Calculated properties

Crystal & Symmetry & Case & Functional & Remark & Theoretical energy gap [eV] & measured \\
\hline
monoclinic niobium diphosphide & C2/m, #12 & biaxially strained by +2% in the (001) plane & LDA & - & 0.00 & - \\
triclinic CH3F2NOS & P-1, #2 & biaxially strained by -2% in the (100) plane & r2SCAN+D3(BJ) & - & 5.65 & - \\
rhombohedral common salt & R3m, #160 & biaxially strained by +1.5% in the (11-20) plane & HSE06 & - & 6.23 & unstrained NaCl (Fm-3m): band gap = 8.8 eV (single crystal, approximate, from Wannier-Mott exciton series limit) \\
Mg4Sn3S7 & Imm2 & at 0.5 GPa & GGA-PBEsol & - & 0.21 & - \\
tetragonal niobium(V) fluoride & P4/n, #85 & - & HSE06+D3 & - & 7.18 & - \\
monoclinic SnGe2SSe5 & Cm, #8 & biaxially strained by +2.4% in the (001) plane & HSE06+D3 & - & 0.99 & - \\
monoclinic BaPb2O3 & C2/c, #15 & at a pressure of 2 GPa & GW (G₀W₀@HSE06) & - & 2.81 & - \\
rhombohedral Zr3Te4 & R-3m, #166 & - & HSE06 & - & 0.00 & - \\
SnO & Cmce & - & HSE06@PBE & - & 2.09 & SnO (P4/nmm): band gap = 0.7 eV \\
monoclinic Sr4NbSb3O14 & Cm, #8 & biaxially strained by -2% in the (001) plane & HSE06 & - & 2.61 & - \\
tetragonal chromium(III) nitride & I4/mmm, #139 & biaxially strained by -1% in the (110) plane & PBEsol+DMFT & - & 0.00 & - \\
Ba2TlSbO6 & Fm-3m & -4.5% biaxial strain in the (001) plane, other dimensions held & HSE06 & - & 1.90 & - \\
monoclinic Hf5Ti3Mo6 & Pm, #6 & - & HSE06 & - & 0.00 & - \\
tetragonal FeCoIn & I4mm, #107 & - & HISS & - & 0.00 & - \\
LaLi3Al2 & P6/mmm & +1% uniaxial strain along [11-20], other dimensions held & SOGGA & - & 0.00 & - \\
AsO2 & C2/m & - & HSE06+D3 & - & 3.76 & - \\
monoclinic Ba2SrMgTe4 & P2/m, #10 & - & HSE06 & - & 2.18 & - \\
hexagonal WMoN2 & P-6m2, #187 & - & r²SCAN & - & 0.00 & - \\
tetragonal Mn3Pd5 & P4/mmm, #123 & spin-restricted & revTPSS & - & 0.00 & - \\
orthorhombic YCrB4 & Cmmm, #65 & - & r²SCAN & - & 0.00 & YCrB4 (orthorhombic YCrB4 type, Pbam): band gap = 0.2 eV (300 K, X-ray absorption and emission spectroscopy) \\
Lu2ScO2 & I4/mmm & - & WC & - & 0.00 & - \\
rock-salt YN & Fm-3m & +1.5% uniaxial strain along [001], other dimensions held & QSGW & - & 1.39 & unstrained YN (Fm-3m): band gap = 1.5 eV \\
orthorhombic Tl2PdF3Br & Amm2, #38 & [001], [100] shear strain component = +6.75% & AM05 & - & 1.18 & - \\
YMn2C2 & I4/mmm & spins ferromagnetic & LDA & - & 0.00 & - \\
SnSi3C2Ge2 & Cm & - & GGA-PBEsol & - & 0.00 & - \\
monoclinic Sn4Se3Te & Pm, #6 & - & HSE06 & - & 0.82 & - \\
Ba2SnBi5 & I4mm & on the lattice of Ba2AlBi5 & HSE06 & - & 0.00 & - \\
orthorhombic Fe3CoNi8 & Cmmm, #65 & (001) plane strained biaxially by +1.5%, remaining dimensions unchanged & HSE06 & - & 0.00 & - \\
hexagonal VCoGe & P6_3mc, #186 & - & HSE06 & - & 0.00 & - \\
orthorhombic C16H8O3 & P2_12_12_1, #19 & - & HSE06+D3(BJ) & - & 3.77 & - \\
orthorhombic CH4N2Se & Pmc2_1, #26 & using the CH4N2S cell parameters & rMGGAC & doubtful: a control may not isolate what it is meant to, or may not be quite as described & 3.68 & - \\
orthorhombic Ba2ZnCd & Imm2, #44 & - & HSE06 & - & 0.00 & - \\